crystal; symmetry; case; functional; remark; result; experiment
ordered Hg0.6Zn0.4Se; Cm; +3% uniaxial deformation along [100], cell otherwise fixed; HSE06 hybrid DFT; -; calculated E_g (direct) 0.499 eV; -
PF3; Ama2; -; evGW0@PBEsol; -; calculated E_g (direct) 10.71 eV; -
CaOF; C2/m; +1.2% biaxial strain parallel to (001); DFT (PBEsol); -; calculated E_g (direct) 4.062 eV; -
AuCuO; Cmcm; -; DFT (PBEsol); doubtful: the gap is so narrow that the bands may be crossed or inverted; calculated E_g (direct) 0.751 eV; -
C18H12P4; P-1; under 2 GPa pressure; rVV10; -; calculated E_g (direct) 0.380 eV; -
ordered Al0.5Ga0.5N; P3m1; under uniaxial strain of -1.2% in the [11-20] direction; DFT (PBEsol); -; calculated E_g (direct) 2.370 eV; -
NbLaBa2O6; C2/m; under uniaxial strain of -1.5% in the [010] direction; vdW-DF-C09; -; calculated E_g (direct) 3.196 eV; -
pyrochlore Sn2Bi2O7; -; -2% biaxial strain parallel to (110); r2SCAN meta-GGA; -; calculated E_g (direct) 3.408 eV; -
Cd6BeTe7; R3; -; DD-r2SCANH; -; calculated E_g (direct) 1.961 eV; -
scheelite-type WPbO4; -; -; HISS; -; calculated E_g (direct) 4.917 eV; band gap 3.9 eV (scheelite)
Ga2Bi2Te3S3; Pm; -; HSE06+D3; -; calculated E_g (direct) 0.738 eV; -
BiScPb2O6; R-3; under uniaxial strain of +1.5% in the [0001] direction; HSE06 hybrid DFT; -; "calculated E_g (direct) 2.779 eV; harmonic mean of the directional hole effective masses 1.202 m_0; energy relative to the unstrained structure 1.248 meV per atom; uniaxial tensile stress (negative in compression) 2.214 GPa"; -
Ga6C3N2; R-3m; -; HSE06 hybrid DFT; doubtful; calculated E_g (direct) 0.460 eV; -
Si2C3; C2/m; +2% uniaxial strain along [100]; HSE06 hybrid DFT; -; calculated E_g (direct) 2.705 eV; -
ordered Sc2Se1.5Te1.5; R-3m; -0.75% biaxial strain parallel to (0001); vdW-DF; -; calculated E_g (direct) 0.929 eV; -
Ca4GeTe2S3; C2; -; HSE06 hybrid DFT; -; calculated E_g (direct) 2.670 eV; -
Zn4K2Cs2Sb3P; Cm; -; HSE06 hybrid DFT; -; calculated E_g (direct) 0.774 eV; -
BiAsS3; R3m; with the lattice vectors of BiAsSe3; HISS+SOC; -; calculated E_g (direct) 1.358 eV; -
In2F3; C2/m; -; HSE06 hybrid DFT; -; "calculated E_g (direct) 2.656 eV; median photon energy of the optical transitions 5.158 eV"; -
Na2ZnBr4; Cmmm; +2% biaxial strain in the (001) plane, other dimensions held; PBEsol+D3(BJ); -; calculated E_g (direct) 3.140 eV; -
Ba3Sc2Bi4; C2/m; -0.75% biaxial strain in the (100) plane; evGW0@r2SCAN; doubtful: the step to a band edge, which was taken from another method's bands, may not hold here; calculated E_g (direct) 1.163 eV; -
InAl4N5; Imm2; -; HSE06 hybrid DFT; -; calculated E_g (direct) 3.443 eV; Al0.8In0.2N (alloy, P63mc): band gap 4.44 eV (film, in the basal plane, 300 K, spectroscopic ellipsometry)
Rb5CuO2Te; P4/mmm; -; HSE06 hybrid DFT; -; calculated E_g (direct) 2.192 eV; -
chalcopyrite InAgSe2; -; +1% biaxial strain parallel to (110); HSE06 hybrid DFT; -; "calculated E_g (direct) 0.978 eV; energy relative to the unstrained structure 1.287 meV per atom; mean in-plane stress σ_∥ (positive = tensile) 0.731 GPa"; unstrained InAgSe2 (chalcopyrite, I-42d): band gap 1.24 eV (300 K)
MgBi2O6; P42/mnm; -; HSE12; -; calculated E_g (direct) 1.421 eV; band gap 1.8 eV (approximate, n-type conducting)
Mg2Pb2SSe3; P3m1; -; HSE06 hybrid DFT; -; calculated E_g (direct) 2.287 eV; -
LuTlTe2; P63/mmc; -; DFT (PBEsol); -; calculated E_g (direct) 1.496 eV; -
kesterite-type ZnCu2GeS4; -; under uniaxial strain of -3% in the [110] direction; HSE06 hybrid DFT; -; "calculated E_g (direct) 1.959 eV; median photon energy of the optical transitions 6.354 eV"; unstrained ZnCu2GeS4 (kesterite, I-4): band gap 1.85 eV (direct)
C9H7P3; P-1; -; HSE06+D3; -; calculated E_g (direct) 1.958 eV; -
InMgAsSe; R3m; -; HSE06 hybrid DFT; -; calculated E_g (direct) 1.317 eV; -
GaLiSe2; P-4m2; -; DFT (PBEsol); -; calculated E_g (direct) 1.292 eV; GaLiSe2 (Pna21): band gap 3.3 eV (powder, diffuse reflectance)
TlI-type SnS; -; (010) biaxial strain, ε_∥ = +2%, ε_⊥ = 0; DFT (PBEsol); -; calculated E_g (direct) 0.488 eV; unstrained SnS (orthorhombic puckered-layer (Pmcn), Pnma): smallest direct gap 1.28 eV (300 K, polarized reflection/transmission)